Formula	Space group	Case	Theory	Remark	Result	measured
stannite Cu2ZnSiTe4	No. 121	external pressure of 6 GPa	DD-RSH-CAM	-	computed minimum direct band gap 1.506 eV	Cu2ZnSiTe4 (tetragonal, I-42m) at ambient pressure: band gap = 1.47 eV
WPt2Ni	I4/mmm	-	PBEsol	-	lowest optical phonon frequency at Γ (imaginary shown as negative) 119.3 cm⁻¹; ρph(300 K) in the ab plane 18.89 micro-ohm cm; phonon-limited resistivity along the c axis at 300 K 33.85 micro-ohm cm; total EPC strength λ 0.366; electron MFP at 300 K 5.774 nm	-
Ba2O2Te	No. 12	-	HSE06	-	computed VBM–CBM gap 2.11 eV	-
YNb2Al4	No. 139	-	MACE-MPA-0 (machine-learned potential)	-	bulk modulus 113 GPa	-
BaMgSi	No. 129	-	PBEsol	-	density of states N(E) averaged over approximately EF ± 0.2 eV 0.115 states/eV per atom	-
iridium oxide	No. 136	-1.5% [001] uniaxial strain	HSEsol+SOC	-	computed VBM–CBM gap 0.00 eV	unstrained IrO2 (rutile, P42/mnm): band gap = 0 eV (metallic, no gap)
HfIrAu2	No. 123	-	PET-OMAD-S (machine-learned potential)	-	C44 97.39 GPa; Poisson's ratio (Voigt–Reuss–Hill average) 0.347; longitudinal sound velocity vl (polycrystalline) 3.947 km s⁻¹; polycrystalline shear wave velocity 1.909 km s⁻¹; Debye temperature from elastic constants 250.7 K	-
SrBi2O6	No. 162	-	r2SCAN	-	V/N 16.0 Å3/atom	volume = 15.77 Å³/atom (diffraction)
In4Ga2P3As3	No. 156	external pressure of 1 GPa	PBEsol	doubtful: differences from other cells or methods may come from unequal k-meshes, smearings or other settings; without LO-TO splitting	highest Γ-point phonon frequency 359 cm⁻¹	-
Y5GaN6	No. 10	-	PBEsol	-	V/N 13.6 Å3/atom	-
dititanium nitride	No. 164	-	HSEsol	-	density of states N(E) averaged over approximately EF ± 0.2 eV 0.726 states/eV per atom; mean magnitude of the group velocity on the Fermi surface 2.980 10⁵ m/s	-
BaGa4Si3	No. 123	lattice parameters set to BaGa4Al3 values	r2SCAN	-	bulk resistivity at room temperature 34.1 micro-ohm cm	-
HfZr5As8	I-4	-	PET-OMAD-S (machine-learned potential)	-	V/N 18.9 Å3/atom	-
ordered Mg0.5Zn0.5Sc	No. 225	-	TPSS	-	E_f -0.16 eV/atom	-
Ti3RhMn2	P4/mmm	-	r2SCAN	doubtful	magnetic moment per atom 0.10 μB/atom	-
ZrPtZn2	No. 63	-	MACE-MPA-0 (machine-learned potential)	doubtful: it relaxed to a cell whose proportions differ from the given one's by over 8%	V/N 17.0 Å3/atom	-
Ni3C	R-3c	-	rMS-RPBEl	-	density of states N(E) averaged over approximately EF ± 0.2 eV 0.649 states/eV per atom	-
ordered Ba0.5Sr0.5MoO4	No. 119	-	PBEsol	-	average high-frequency dielectric constant 3.214; zero-frequency electronic refractive index (directional average) 1.793; ne − no 0.118	-
SrCu2SiS4	No. 121	biaxially strained by +3.6% in the (001) plane	SevenNet-0 (machine-learned potential)	-	V/N 20.0 Å3/atom	-
Al6CuNi5	No. 71	-	BEEF-vdW	-	V/N 14.5 Å3/atom	-
CaMgPH	No. 129	-	mBJ	-	computed minimum direct band gap 2.248 eV	-
CaHfO3	Imma	-	HSE06	-	V/N 12.8 Å3/atom	-
TlAsF4	No. 5	-	HSE06	-	computed VBM–CBM gap 5.69 eV	-
Au2AgZn	Fm-3m	at 16 GPa	optB88-vdW	-	density of states N(E) averaged over approximately EF ± 0.2 eV 0.259 states/eV per atom; mean magnitude of the group velocity on the Fermi surface 14.05 10⁵ m/s	-